Simulation summary

r2SCAN+U gives Cu2O(SO4) (Fddd) a net magnetization of 0.00 μB per atom. As measured, CuS0.5O2.5 (alloy, C2/m) has a saturation moment per atom of 0.0575 μB (along b, 1.5 K, neutron diffraction).
r2SCAN gives In7Ge3 (No. 139) a net magnetization of 0.00 μB per atom.
r2SCAN+rVV10 gives NiAs2S4 (No. 166) a net magnetization of 0.00 μB per atom.
r2SCAN+rVV10 predicts that Co5SiP2 (No. 1) (remark: the magnetic order is undecided) has a net magnetization of 0.06 μB per atom.
r2SCAN+rVV10 gives Bi2SbTe5 (No. 12) a net magnetization of 0.00 μB per atom.
HSE06 predicts that Ag2NiF4 (No. 55) (remark: the magnetic order is undecided) has a net magnetization of 0.00 μB per atom.
r2SCAN gives MnFe8 (I4/mmm) a net magnetization of 1.88 μB per atom.
r2SCAN gives indium disilicate (In2Si2O7) (No. 12) a net magnetization of 0.00 μB per atom.
r2SCAN gives Zn3Sc2N4 (No. 164) a net magnetization of 0.00 μB per atom.
r2SCAN+rVV10 gives Ni3GeS5 (No. 19) a net magnetization of 0.00 μB per atom.
r2SCAN gives niobium digermanide (NbGe2) (No. 63) a net magnetization of 0.00 μB per atom.
r2SCAN+rVV10 predicts that Sn2RuSe6 (No. 11) has a net magnetization of 0.00 μB per atom.